Calculated properties

MnCoSb2As2 (Pm); MACE-MPA-0 (machine-learned potential); volume: 19 Å³ per atom
Cd2CuGaS4 (#121), -3.6% isotropic strain within the (100) plane; PET-MAD-S 1.6 (machine-learned potential); volume: 21 Å³ per atom
BePb2Sn2Te5 (#99); PET-MAD-S 1.6 (machine-learned potential); volume: 31 Å³ per atom
ordered Sn0.5Ge0.5 (#166); GFN1-xTB (tight binding); volume: 29 Å³ per atom
CaSe8Ti4 (#166); GFN1-xTB (tight binding) (remark: doubtful: it relaxed to a cell whose proportions differ from the given one's by over 8%); volume: 19 Å³ per atom
AlB3N2P2 (#160); PET-OMat-S (machine-learned potential); volume: 10 Å³ per atom
Ag3In4Sn (#6), -1% [001] uniaxial strain; MACE-MPA-0 (machine-learned potential); volume: 24 Å³ per atom
GeSi3O8 (C2/m), +2% uniaxial strain along [001]; DFT (LDA); volume: 8 Å³ per atom
antifluorite Li2S (Fm-3m); PET-OMat-S+D3(BJ) (machine-learned potential); volume: 14 Å³ per atom [expt.: volume 15.62 Å³/atom (diffraction)]
Co2Dy3Si3 (#63); DFT-PBE; volume: 18 Å³ per atom
ordered Ba0.5Sr0.5RuO3 (#38); DFT-PBE; volume: 13 Å³ per atom
InGa3NAs3 (Pmm2); DFT-PBE; volume: 22 Å³ per atom
beta-antimony(III) telluride (#12), at 1.5 GPa; PBE+D3(BJ); volume: 29 Å³ per atom [expt.: Sb2Te3 (R-3m) at ambient pressure: volume 31.24 Å³/atom (diffraction)]
ordered Hf0.5Zr0.25Ti0.25N (#160); DFT-PBEsol; volume: 11 Å³ per atom
H2Li2O5Se (#4); MACE-MPA-0 (machine-learned potential); volume: 12 Å³ per atom [expt.: volume 11.30 Å³/atom (293 K, diffraction)]
ordered W0.5Mo0.5S2 (#6), -0.5% isotropic strain within the (001) plane; PBE+D3(BJ); volume: 17 Å³ per atom